Simulation summary

PbSrGeO4 (P2_12_12_1) | DFT-PBE | maximum first-shell bond length around oxygen: 1.797 Å
cubic lithium antimonide | optB88-vdW | cell volume per atom: 17.5 Å³ per atom [experimental value: volume 17.75 Å³/atom (diffraction)]
SnCu (R-3m) | DFT (r2SCAN) | formation energy: 0.21 eV/atom
disilicon dinitride oxide (Cmc2_1), +2% [100] uniaxial strain, lateral dimensions fixed | PBE0@PBE | calculated smallest direct gap: 7.114 eV
CdPTe3 (R-3) | rev-vdW-DF2 | hole conductivity effective mass (directional harmonic mean): 0.366 mₑ
Bi2Ni2S3Se3 (R3) | r2SCAN+rVV10 | cell volume per atom: 21.9 Å³ per atom
β-quartz silica, P = 2 GPa | Vashishta (force field) | cell volume per atom: 12.8 Å³ per atom [experimental value: SiO2 (P6222) at ambient pressure: volume 13.23 Å³/atom (diffraction)]
cubic rubidium calcium fluoride | DFT-PBEsol | lowest optical-branch frequency at the BZ center (negative for an imaginary mode): 52.69 1/cm